Simulation summary

1. ScZn2Ga3 [P4mm]: DFT-r2SCAN V/N 16.2 Å³/atom
2. CsCuO [Cmcm, No. 63]: r2SCAN+rVV10 static relative permittivity 8.9
3. cubic PbTiO3 [Pm-3m]: DFT-HSE06 V/N 12.1 Å³/atom [observed: PbTiO3 (P4mm): volume 12.62 Å³/atom (298 K, diffraction)]
4. GeOS [Cmc21]: r2SCAN, of the electrons alone n_max − n_min 0.433, index of refraction 2.031
5. Y2InH2 [I4/mmm, No. 139]: DFT-r2SCAN line resistivity at 8 nm linewidth and 300 K (square cross-section, r2SCAN) 34.0 μΩ cm
6. CaAg5P [P4/nmm, No. 129]: DFT-r2SCAN enthalpy of formation -0.33 eV per atom
7. BaZrB2O6 [Pmn21, No. 31]: DFT-r2SCAN ε_inf 3.26, lowest optical phonon frequency at Γ -40 cm⁻¹, top of the phonon spectrum at Γ with the LO–TO correction applied 1480 cm⁻¹
8. Cs4PbO3 [P21, No. 4]: r2SCAN+rVV10 magnetic moment per atom 0.00 μB/atom
9. NaLiW2N2F8 [P-4, No. 81]: DFT-r2SCAN magnetic moment per atom 0.00 μB/atom
10. Hg2BOF3 [Pm, No. 6]: r2SCAN+rVV10 enthalpy of formation -1.99 eV per atom
11. SrZnO2 (strontium zincate) [Pnma, No. 62]: DFT-r2SCAN maximum eigenvalue of the hole effective-mass tensor 44.15 m_e, splitting between the top two valence bands at the VBM 0.01 eV, smallest vertical gap to the next band up among states near the conduction band edge 1.27 eV, minimum energy spacing between the highest and second-highest valence bands near the band edge 0.00 eV
12. LaPd3Al2 [P6/mmm, No. 191]: DFT-r2SCAN magnetic moment per atom 0.00 μB/atom